Calculated properties

tetragonal magnesium germanium phosphide (MgGeP2) in I-42d
functional: HSE12
computed Eg (direct): 2.346 eV
median of the optical transition energies: 5.372 eV
expt.: MgGeP2 (sphalerite, F-43m): band gap 2.0 eV

monoclinic Bi2Sb4SeTe8 in Cm, (001) in-plane biaxial strain of +3.6%, no out-of-plane cell relaxation
functional: rev-vdW-DF2
computed energy band gap: 0.1 eV

monoclinic SnCaCl4 in C2/m, (100)-plane biaxial strain: +3.6%
functional: rev-vdW-DF2
volume per atom: 29 Å3/atom

hexagonal Ir6MnMo in P-6m2
functional: HSE06
remark: not the ground state
DOS near EF (about ±0.2 eV): 0.480 states/eV per atom
spin polarization P close to the Fermi level: 33.41 %
highest spin magnetic moment among all atomic sites: 4.025 μB

beta-acetonitrile (C2H3N) in Cmc21, +4.5% uniaxial strain along [010]
functional: M06
computed energy band gap: 8.9 eV

Ga2AlB2P5 in R3m, -1% uniaxial strain along [0001]
functional: r2SCAN
cell length a: 3.611 Å
c-axis lattice parameter: 44.32 Å
ρ: 3.413 g/cm3
average distance from each atom to its closest neighbor: 2.131 Å
smallest first-neighbour distance of gallium: 2.267 Å
longest Ga–X distance (X = first-shell neighbor): 2.318 Å

rhombohedral Sn2Mo3Cr3 in R-3
functional: r2SCAN
formation energy per atom: 0.3 eV per atom

double perovskite strontium nickel tungstate in I4/m
functional: r2SCAN
highest spin magnetic moment among all atomic sites: 1.687 μB
expt.: ordered moment 1.9 μB (for Ni, give or take 0.2, at 1.5 K, by neutron diffraction, on a powder)

orthorhombic Al3Co4Ge in Pmmm
functional: WC
volume per atom: 11 Å3/atom

RbZn4P3 in R-3m
functional: PBEsol
formation energy per atom: -0.3 eV per atom

Na2ScSbTe4 in P2/m
functional: DD-r2SCANH
computed energy band gap: 1.5 eV

tetragonal ordered In0.6Ga0.4Sb in I-4m2
functional: PBEsol
computed energy band gap: 0.0 eV

orthorhombic PtCoMnV in Pmmm
functional: PBEsol
remark: doubtful
mL (most magnetic element): 0.024 μB

rhombohedral silver indium sulfide (AgInS2) in R-3m, P = 16 GPa
functional: HSE06
volume change: -14.08 %

tetragonal ZnPt6Fe in P4/mmm
functional: vdW-DF-C09
remark: doubtful: it includes the strain energy of another functional's geometry
formation energy per atom: -0.3 eV per atom

scheelite-type lutetium orthovanadate, (001)-plane biaxial strain: +0.8%
functional: PBEsol
volume per atom: 11 Å3/atom
expt.: unstrained LuVO4 (I41/amd): volume 12.80 Å³/atom (298 K, diffraction)